{"formula": "VTiZrN₃", "sg": "P3m1", "case": "under uniaxial strain of -0.8% in the [1-100] direction", "xc": "PBEsol", "calculated bandgap [eV]": 0.00}
{"formula": "3R-RhCuO₂", "case": "under uniaxial strain of +1.6% in the [1-100] direction", "xc": "GLLB-SC", "calculated bandgap [eV]": 1.63, "measured": "unstrained RhCuO2 (3-layer polytype, R-3m): band gap 1.9 eV (powder, absorption edge in diffuse reflectance)"}
{"formula": "ordered In₀.₅Ga₀.₅S", "case": "freestanding sheet, at the lattice parameters of InGaSe₂", "xc": "PBE", "calculated bandgap [eV]": 1.01}
{"formula": "CuPt-ordered In₀.₅Ga₀.₅As", "sg": "R3m", "case": "(0001) biaxial strain, ε∥ = +2.4%, ε⊥ = 0", "xc": "PBE", "calculated bandgap [eV]": 0.00, "measured": "unstrained In0.5Ga0.5As (alloy, F-43m): band gap 0.81 eV"}
{"formula": "W4SSe7", "sg": "P3m1", "case": "+2.4% biaxial strain in the (0001) plane", "xc": "PBE0@PBE", "calculated bandgap [eV]": 1.60}
{"formula": "NiPS₃", "sg": "C2/m", "xc": "r2SCAN+rVV10", "calculated bandgap [eV]": 1.40, "measured": "optical gap 1.8 eV (roughly, the onset of absorption above weak d–d peaks, between 10 and 400 K, by spectroscopic ellipsometry, on a single crystal)"}
{"formula": "InTe", "case": "freestanding sheet, at the lattice parameters of InSe", "xc": "HSE06@PBE", "calculated bandgap [eV]": 1.74}
{"formula": "CdSe", "case": "freestanding sheet", "xc": "PBEsol", "calculated bandgap [eV]": 0.35}
{"formula": "ordered AlSb₀.₅As₀.₅", "sg": "R3m", "case": "biaxial ε∥ = -1.6%, (0001) plane", "xc": "HSE06@PBE", "calculated bandgap [eV]": 1.05}
{"formula": "V₄Ti₄CN₇", "sg": "Amm2", "xc": "r2SCAN+rVV10", "remark": "doubtful", "calculated bandgap [eV]": 0.00}
{"formula": "Li2SrSiO4", "sg": "P3121", "case": "+3.38% shear strain between [11-20] and [1-100]", "xc": "HSE06@PBE", "calculated bandgap [eV]": 6.47}
{"formula": "GeSe", "case": "freestanding sheet, both in-plane lattice constants changed by +1.5%", "xc": "HSE06", "calculated bandgap [eV]": 1.41}
{"formula": "B₄SbP₃", "sg": "P-43m", "case": "(110) biaxial strain, ε∥ = +3%, ε⊥ = 0", "xc": "HSE06@PBE", "calculated bandgap [eV]": 1.39}
{"formula": "V₂TiBaO₈", "sg": "I-4m2", "case": "at 6 GPa", "xc": "LDA+U", "calculated bandgap [eV]": 1.78}
{"formula": "NiCu₄La", "sg": "Cmmm", "case": "biaxial ε∥ = -2%, (001) plane", "xc": "revPBE", "calculated bandgap [eV]": 0.00}
{"formula": "ordered Ta₁.₅Nb₁.₅Sn", "sg": "R32", "case": "at the lattice parameters of Ta₃Nb₃Ge₂", "xc": "LAK", "calculated bandgap [eV]": 0.00}